Simulation summary

According to PBE, Lu4 O11 Ta2 [P-1] has a volume of 12.6 A^3/atom.
According to r2SCAN, Cr1 Mn1 O3 [P-1] has a computed E_gap of 1.04 eV.
At the PBE level, B1 F4 K1 [I-4] shows a mass density of 2.25 g/cm3, a ΔE vs. competing phases of 30 meV per atom and a cohesive energy E_c of 4.95 eV per atom. Experiment gives B1 F4 K1 (Pnma) a density of 2.5 g/cm³ (printed as relative density).
According to r2SCAN, Sc2Ni3Si [P63/mmc] has a G-modulus of 84 GPa and a Young modulus of 214 GPa.
At the r2SCAN level, simmonsite (Na2LiAlF6) shows a high-frequency dielectric constant ε_∞ (r2SCAN) of 1.91.
According to r2SCAN, Gd4C2H2Se [R-3m] has a volume of 17.4 A^3/atom.
At the r2SCAN level, Cr3 Mg2 O8 Sc1 [C2] shows a mass density of 4.19 g/cm3, a ΔE vs. competing phases of 19 meV per atom and a cohesive energy E_c of 5.76 eV per atom.
At the a study of an altermagnet's splitting in HSE06 (with r²SCAN+U+rVV10's k-mesh correction) level, Mn2FeCl6 [P21212] (remark: from a coarse k-mesh) shows a mean AM spin splitting at the HSE06 level of 0.095 eV.
At the HSE06 level, Co3 F12 Mn1 [P-1] shows an E_f of -2.37 eV per atom.
According to r2SCAN, B2 Ir1 W2 [Cmmm] has a computed E_gap of 0.00 eV.
According to PBE, In2 Pd1 Sr1 [Cmcm] has a mass density of 6.94 g/cm3, a ΔE vs. competing phases of -46 meV per atom, a cohesive energy E_c of 3.09 eV per atom and a total DOS at the Fermi energy of 0.47 per eV per atom.
At the r²SCAN+U level, BiCoO(AsO4) [P-1] shows a mass density of 6.56 g/cm3 and a ΔE vs. competing phases of -26 meV per atom.
At the r²SCAN+rVV10 level, H2 O2 Pb1 [Fdd2] shows an E_f of -1.11 eV per atom. When H2 O2 Pb1 (orthorhombic) is measured, the formation enthalpy is -514.6 kJ/mol (298 K).
At the r²SCANh level, Hg1 O6 Ra2 W1 [I4/m] shows an E_f of -2.33 eV per atom.
According to RPBE, CsAl2F7 [Cmcm] (compare: mixture) has a volume V from the Hammer–Hansen–Nørskov functional (RPBE) of 16.00 A^3/atom and a RPBE enthalpy of formation ΔH_f at 0 K of -3.285 eV per atom.
At the r2SCAN level, Mn3NiZnAl [P3m1] shows a largest atom-resolved magnetic moment of 3.74 Bohr magnetons, a magnetization of 1.71 T, a magnitude of the spin polarisation P at the Fermi energy of 29 % and an E(lowest non-FM order) − E(FM) of 41 meV per magnetic atom.
According to r²SCAN+U+rVV10, NiMn12Cl20F6 [P-3] has a net magnetic moment μ of 1.49 μ_B/atom.
At the HSE06 level, Be1 Te1 [F-43m] shows an E_f of -0.50 eV per atom.
According to HSE06, Br1 Ca1 Cl1 [Pnma] has a computed smallest direct gap of 5.58 eV.
At the r2SCAN level, Al1 Na1 Te2 [P-4m2] shows a volume of 34.2 A^3/atom.
According to r²SCAN+D4, As2 O3 [P-1] has an E_f of -1.27 eV per atom. Experiment gives As4O6 (monoclinic, P21/c) a formation enthalpy of -313 kcal/mol (298 K).
At the r2SCAN level, Ag5 Fe3 In2 S10 [Pm] shows an E_f of -0.47 eV per atom.
At the HSE06 level, La1 O8 Rb1 W2 [P4/nnc] shows a volume of 16.8 A^3/atom. When La1 O8 Rb1 W2 (C2/m) is measured, the volume is 14.68 Å³/atom (diffraction).
At the PBE level, B2 WMo shows a G-modulus of 134 GPa and a Young modulus of 347 GPa.